With r2SCAN, we obtain for orthorhombic Y₂Ni₂Au(0 1 0) surface (space group Cmmm, orthorhombic) (top layer Au, then Y) a workfunction of 4.47 eV.

With r2SCAN, we obtain for orthorhombic Zr₅Ga(0 0 1) surface (space group Cmmm, orthorhombic) (top layer Zr₂Ga, then 3 Zr) a workfunction of 3.50 eV.

Calculations on rhombohedral platinum cobalt oxide(101̄1) surface (space group R3̄m, rhombohedral) (top layer a half-occupied layer of Co, then O) with r2SCAN+U yield a workfunction of 4.29 eV.

With r2SCAN, we obtain for tetragonal Zr₅AlPb₂(1 1 0) surface (space group I4/mcm, tetragonal) (top layer Zr₂Pb₂, then 2 Zr) a workfunction of 4.10 eV.

With r2SCAN, we obtain for rhombohedral Zr₂Co₃Ir(011̄2) surface (space group R3̄m, rhombohedral) (top layer a half-occupied layer of Co, then Zr) a workfunction of 3.90 eV.

Calculations on monoclinic FeNi₃(0 0 1) surface (space group C2/m, monoclinic) (top layer a half-occupied layer of Ni, then Ni and Fe) with r2SCAN yield a workfunction of 4.67 eV.

Calculations on rhombohedral Sc₂GeS(101̄1) surface (space group R3̄m, rhombohedral) (top layer a half-occupied layer of Ge, then Sc) with r2SCAN yield a workfunction of 2.88 eV.

With r2SCAN, we obtain for orthorhombic Ru₂Si(1 0 0) surface (space group Pnma, orthorhombic) (top layer Ru, then Ru and Si) a workfunction of 4.43 eV.

Calculations on antiperovskite Co₃InN(1 1 1) surface (top layer Co₃In, then N) with r2SCAN yield a workfunction of 4.36 eV.

Calculations on the (100) surface of Ca3Ni2O7 (space group Cmc21) (ending in O over Ca) with r2SCAN yield a workfunction of 4.07 eV.

Calculations on cubic CmPt₂(1 0 0) surface (space group Fd3̄m, cubic) (top layer a half-occupied layer of Cm, then 2 Pt) with r2SCAN yield a workfunction of 3.43 eV.

With r2SCAN, we obtain for orthorhombic CrNiAs₂(1 0 0) surface (space group Pnnm, orthorhombic) (top layer As, then CrNi) a workfunction of 4.99 eV.

Calculations on hexagonal NaLi₂Ru₆O₁₂(101̄0) surface (space group P6̄, hexagonal) (top layer O, then O and Li) with r2SCAN yield a workfunction of 5.07 eV.

With r2SCAN, we obtain for tetragonal ZrCuSiAs(0 0 1) surface (space group P4/nmm, tetragonal) (top layer As, then Zr) a workfunction of 5.17 eV.

With r2SCAN, we obtain for monoclinic Cu₂CdSnSeS₃(0 1 0) surface (space group Cm, monoclinic) (top layer a half-occupied layer of CuS, then CdSnSeS) a workfunction of 5.62 eV.

Calculations on hexagonal CeNi₂Al₃(101̄1) surface (space group P6/mmm, hexagonal) (top layer a half-occupied layer of Al, then Ni) with r2SCAN yield a workfunction of 4.14 eV.

With r2SCAN, we obtain for cubic Fe₂MoAl(1 1 1) surface (space group Fm3̄m, cubic) (top layer a half-occupied layer of Fe, then Mo) a workfunction of 4.06 eV.

With r2SCAN, we obtain for orthorhombic SrPtIn₄(1 1 2) surface (space group Cmcm, orthorhombic) (top layer In, then Pt) a workfunction of 3.77 eV.

With r2SCAN, we obtain for orthorhombic Ca₂Cu₂Ga(1 0 1) surface (space group Immm, orthorhombic) (top layer Ca, then Ga) a workfunction of 2.79 eV.

With r2SCAN, we obtain for orthorhombic ordered TiGe₀.₅Si₀.₅(1 1 1) surface (space group Amm2, orthorhombic) (top layer Ge, then Ti) a workfunction of 4.41 eV.

With r2SCAN, we obtain for the (001) surface of SrRu2Zn2B (space group P4/mmm) (ending in half a plane of Sr over Zn) a workfunction of 2.14 eV.

Calculations on tetragonal Ni₅Zn₂Al(1 0 1) surface (space group I4/mmm, tetragonal) (top layer a half-occupied layer of Ni, then Ni and Zn) with r2SCAN yield a workfunction of 4.55 eV.

With r2SCAN, we obtain for tetragonal Ca₄InO₅(1 1 0) surface (space group I4/m, tetragonal) (top layer a half-occupied layer of InO, then CaO) a workfunction of 3.35 eV.

Calculations on Heusler Co₂NbSn(1 1 0) surface (top layer Co₂NbSn, then Co₂NbSn) with r2SCAN yield a workfunction of 4.65 eV.

With r2SCAN, we obtain for orthorhombic Ca₄ZnGa₃(0 0 1) surface (space group Pmm2, orthorhombic) (top layer Ca, then Ga, Ga, Ca, Ca and Ga) a workfunction of 2.75 eV.

Calculations on monoclinic Mg₈ZnGa₂(1 0 0) surface (space group C2/m, monoclinic) (top layer Mg, then Ga, Mg and Mg) with r2SCAN yield a workfunction of 3.85 eV.

Calculations on cubic Lu₃SnC(1 1 1) surface (space group Pm3̄m, cubic) (top layer C, then Lu₃Sn) with r2SCAN yield a workfunction of 4.48 eV.

With r2SCAN, we obtain for orthorhombic YPS(1 0 0) surface (space group Pnma, orthorhombic) (top layer P, then YS) a workfunction of 3.73 eV.

Calculations on orthorhombic Y₃Zn₄Si₄(1 1 4) surface (space group Immm, orthorhombic) (top layer Si, then Si and Zn) with r2SCAN yield a workfunction of 4.11 eV.

With r2SCAN, we obtain for trigonal TlMo₆O₁₇(101̄1) surface (space group P3̄m1, trigonal) (top layer O, then O (out of 4 O), Mo, 3 O (out of 4 O), Mo, 2 O and Mo) a workfunction of 5.72 eV.

Calculations on hexagonal vanadium disilicide(101̄1) surface (top layer 2 Si, then Si) with r2SCAN yield a workfunction of 5.10 eV. When VSi2 (P6422) is measured, the work function is 4.63 eV (photoemission in ultrahigh vacuum).

Calculations on orthorhombic rhodium monosilicide(0 0 1) surface (top layer Si, then Rh) with r2SCAN yield a workfunction of 4.79 eV.